Simulation summary

Compound  Symmetry  observed  Functional  Remark  Result
orthorhombic LaThGe₂MoN₇  Cmm2, #35  -  HSE06  -  calculated minimum direct band gap 2.56 eV; calculated Eg (with SOC) 2.53 eV; ρ 6.78 g/cm³; formation energy with respect to competing phases 56 meV/atom
orthorhombic Ta₃CsO₈  Cmcm, #63  -  HSE06  -  calculated minimum direct band gap 4.90 eV; calculated Eg (with SOC) 4.77 eV; ρ 6.74 g/cm³; formation energy with respect to competing phases 18 meV/atom
rhombohedral Nb₄Li₂O₁₁  R3c, #161  -  HSE06  -  calculated minimum direct band gap 4.93 eV; ρ 4.58 g/cm³
tetragonal BeMgSe₂  I-42d, #122  -  HSE06  -  calculated minimum direct band gap 3.65 eV; calculated Eg (with SOC) 3.52 eV
monoclinic WMgErLiN₄  Pc, #7  -  HSE06  4f levels left out  calculated minimum direct band gap 4.22 eV; calculated Eg (with SOC) 3.69 eV
rhombohedral AlScBiTe₃  R-3m, #166  -  r²SCAN+D4  -  calculated minimum direct band gap 0.67 eV
TiGeO4  I41md  -  HSE06  -  calculated minimum direct band gap 3.20 eV; ρ 5.21 g/cm³
monoclinic ZnAgF₅  C2/c, #15  -  r²SCANh  -  calculated minimum direct band gap 1.84 eV; ρ 4.66 g/cm³; formation energy with respect to competing phases 11 meV/atom
wurtzite AlSb  P6₃mc, #186  AlSb (zincblende, F-43m): smallest direct gap = 2.2 eV (300 K)  HSE06  -  calculated minimum direct band gap 1.60 eV
scheelite-type CaMoO4  I41/a  band gap = 3.79 eV (tetragonal scheelite, powder, UV-vis diffuse reflectance), density = 4.256 g/cm³ (scheelite, 298 K, X-ray diffraction)  HSE06  -  calculated minimum direct band gap 5.07 eV; ρ 4.22 g/cm³; formation energy with respect to competing phases -148 meV/atom
tetragonal AlGa₃N₄  I-42m, #121  Al0.25Ga0.75N (alloy, amorphous): optical gap = 4.1 eV (film, from transmission cutoff near 300 nm, UV-visible transmission); AlGa3N4 (alloy, P63mc): band gap = 3.95 eV (film, 106 nm, 300 K, spectroscopic ellipsometry)  HSE06  -  calculated minimum direct band gap 3.62 eV; calculated Eg (with SOC) 3.61 eV
CaSb2Te4  R-3m  -  HSE06  -  calculated minimum direct band gap 0.88 eV